{"compound": "CoNi3Si4", "space_group": "Pm", "system": "+3% biaxial strain in the (010) plane", "method": "GFN1-xTB (tight binding)", "volume [Å³/atom]": 13.5}
{"compound": "In₂ZnNi₁₂Tb", "space_group": "Pmm2", "method": "PBE", "volume [Å³/atom]": 13.2}
{"compound": "LiNaAsPN₄", "space_group": "I4̄", "system": "under uniaxial strain of -0.75% in the [001] direction", "method": "PBEsol", "volume [Å³/atom]": 10.9}
{"compound": "V₂Hf₂GeSi", "space_group": "P4mm", "method": "PBE", "volume [Å³/atom]": 16.3}
{"compound": "ordered In₀.₅Al₀.₅Sb", "space_group": "Pmn2₁", "system": "under biaxial strain of +0.75% in the (100) plane", "method": "PBEsol", "volume [Å³/atom]": 32.1}
{"compound": "Al₂GaP₃", "space_group": "I4̄m2", "system": "under biaxial strain of -2% in the (100) plane", "method": "rSCAN", "volume [Å³/atom]": 19.9}
{"compound": "SnTiBa₂O₆", "space_group": "P4/mmm", "system": "under biaxial strain of -3% in the (001) plane", "method": "SevenNet-l3i5 (machine-learned potential)", "volume [Å³/atom]": 13.4}
{"compound": "ReIrCu2N6", "space_group": "R-3", "system": "at 4 GPa", "method": "revPBE", "volume [Å³/atom]": 10.4}
{"compound": "ordered Sn₀.₂₅Ge₀.₃₇₅Si₀.₃₇₅", "space_group": "Cm", "method": "PBEsol", "volume [Å³/atom]": 24.3}
{"compound": "indium antimonide (InSb)", "space_group": "C2/m", "experiment": "InSb (F-43m): volume 33.98 Å³/atom (diffraction)", "method": "TPSS", "volume [Å³/atom]": 27.0}
{"compound": "ordered Sn₀.₅Ge₀.₅O", "space_group": "Aem2", "method": "rev-vdW-DF2", "volume [Å³/atom]": 16.6}
{"compound": "HfAl₂PbO₆", "space_group": "Imm2", "method": "MACE-MPA-0 (machine-learned potential)", "volume [Å³/atom]": 11.0}
{"compound": "CoRuMoNb", "space_group": "Pmmm", "system": "under biaxial strain of +0.5% in the (100) plane", "method": "PBEsol", "volume [Å³/atom]": 14.0}
{"compound": "Zr₂ScKO₆", "space_group": "P4/mmm", "method": "MACE-MPA-0 (machine-learned potential)", "volume [Å³/atom]": 14.1}
{"compound": "SnPbBa₂O₆", "space_group": "P4/mmm", "method": "MACE-MPA-0 (machine-learned potential)", "volume [Å³/atom]": 15.6}
{"compound": "InCo₂Sb", "space_group": "P2₁", "system": "at a pressure of 4 GPa", "method": "PBE", "volume [Å³/atom]": 15.4}
{"compound": "Ti₃VSi₂Ge₂", "space_group": "Pm", "system": "under biaxial strain of +2.4% in the (010) plane", "method": "vdW-DF-cx", "volume [Å³/atom]": 15.4}
{"compound": "Bi₂Ag₂SO₃", "space_group": "Imm2", "method": "PBE+D3(BJ)", "volume [Å³/atom]": 18.1}
{"compound": "wurtzite SiGe", "space_group": "P63mc", "system": "-1.6% biaxial strain in the (0001) plane", "method": "PBE", "volume [Å³/atom]": 21.5}
{"compound": "MoWS₃Te", "space_group": "P2₁/m", "method": "r2SCAN+rVV10", "volume [Å³/atom]": 20.2}
{"compound": "cubic calcium zirconate", "system": "at a pressure of 6 GPa", "experiment": "CaZrO3 (Pm-3m) at ambient pressure: volume 12.99 Å³/atom (diffraction)", "method": "rSCAN", "volume [Å³/atom]": 13.4}
{"compound": "MoWS₃Se", "space_group": "P3m1", "system": "under biaxial strain of +2.4% in the (0001) plane", "method": "PET-OMat-S+D3(BJ) (machine-learned potential)", "volume [Å³/atom]": 18.8}
{"compound": "VMoGe2Si2", "space_group": "F222", "method": "PBE", "volume [Å³/atom]": 14.3}
{"compound": "Pd₆FeCr", "space_group": "I4mm", "system": "under uniaxial strain of +0.75% in the [110] direction", "method": "LDA", "remark": "doubtful: the cells may be in different spin or electronic states, so their differences needn't come from the stated change", "volume [Å³/atom]": 13.7}
{"compound": "NbHfO₄", "space_group": "R3̄m", "method": "PBEsol", "volume [Å³/atom]": 10.3}
{"compound": "AgY₆Mg", "space_group": "P6̄m2", "method": "PBE+SOC", "volume [Å³/atom]": 29.0}
{"compound": "Ni₆FeMn", "space_group": "P4/mmm", "method": "SevenNet-0 (machine-learned potential)", "volume [Å³/atom]": 11.2}
{"compound": "TiZrN2", "space_group": "P-6m2", "method": "LAK", "volume [Å³/atom]": 11.1}
{"compound": "In₂BAs₃", "space_group": "P3m1", "system": "under uniaxial strain of -0.5% in the [0001] direction", "method": "MACE-MPA-0 (machine-learned potential)", "volume [Å³/atom]": 24.5}
{"compound": "MoZrN₂", "space_group": "P6̄m2", "method": "PBE", "volume [Å³/atom]": 13.0}
{"compound": "IrCoRu₂Si₈", "space_group": "R3m", "system": "at a pressure of 12 GPa", "method": "PBEsol", "volume [Å³/atom]": 13.5}
{"compound": "ordered SnTe₀.₅S₀.₅", "space_group": "P4/mmm", "method": "r2SCAN", "volume [Å³/atom]": 28.7}